Calculated properties

(100)-oriented La₂PdO₂ surface [No. 139], film thickness 9.9 Å by r2SCAN+D3(BJ)-ATM → specific surface energy 1.04 J/m^2
Zr3Rh2PdAl3 [P-62m], (10-10) surface, 18.5 Å film by HSE06 → DOS near EF (about ±0.2 eV) 0.450 states/eV per atom
perovskite YTiO3 [Pnma], W substituting for Ti, 1 in 8 by WC → net μ_spin per cell 8.036 μ_B
(112̄0)-oriented ordered ScP₀.₅As₀.₅ surface [No. 166], film thickness 3.8 Å by HISS → IP 5.30 eV
In₂Al₂PAs₃ [No. 115], substitutional tin on the phosphorus site, substituted fraction x = 1/4 by PBEsol (remark: doubtful) → computed largest gap near EF 0.275 eV
WSnS₄ [No. 59], ultrathin sheet, layer number N = 1 by LDA → heat of formation -0.44 eV atom⁻¹
In₂NP [No. 8], substitutional silicon on the phosphorus site (site 3 of 3), substituted fraction x = 1/9 by HSE06 → ΔE_sub 2.16 eV
1T'-TaTe₂ by HSE06+D3(BJ) → computed E_gap 0.00 eV; vs experimental value: band gap = 0 eV (metallic, no gap)
NiCu₂Al [No. 119] by LDA → lowest zone-center optical phonon frequency (negative if imaginary) 180.5 cm⁻¹
ordered InP₀.₅As₀.₅ [No. 29] by AM05 (remark: doubtful: the gap is so narrow that the bands may be crossed or inverted) → computed E_gap 0.04 eV
ScI3, Lu substituting for Sc in a sheet, 1 in 8 by LDA (VWN) → computed largest gap near EF 2.166 eV, computed HOMO-LUMO energy gap ΔEHL 2.166 eV
ZrTiSn [P4/nmm], (101) surface, 10.6 Å film by PBEsol → electron work function 3.02 eV
Mg₄AlNbO₈ [No. 216], neutral niobium vacancy, 56 atoms per supercell by SCAN+rVV10 → computed largest gap near EF 2.764 eV, computed HOMO-LUMO energy gap ΔEHL 0.000 eV
YPt₉Ga₂ [No. 123], neutral platinum vacancy (site 2 of 4), 24-site supercell, all Δμ = 0 relative to the elemental phases by PET-OMAD-S (machine-learned potential) → formation enthalpy 1.13 eV
Au₆Cu₅ [No. 71], substitutional cadmium on the gold site (next to 5 Au and 6 Cu), substituted fraction x = 1/18 by LDA → DOS near EF (about ±0.4 eV) 0.288 states/eV per atom
TiMoCN [No. 186], substitutional phosphorus on the nitrogen site, substituted fraction x = 1/8 by PBEsol → ΔE_sub 2.30 eV